Q: What does hybrid DFT (HSE06) give for orthorhombic ZnGeN2 in Pna21 (+1.5% biaxial strain in the (001) plane)?
A: The calculated band gap is 3.17 eV.
In the lab, unstrained ZnGeN2 (beta-NaFeO2-type orthorhombic, Pna21) shows a band gap of 3.4 eV (powder, UV-vis diffuse reflectance).

Task: estimate the r²SCAN+D4 result for hexagonal InGaO3 (-1.5% uniaxial strain along [11-20]).
Answer: energy relative to the unstrained cell 1.606 meV/atom and uniaxial stress, positive in tension -3.022 GPa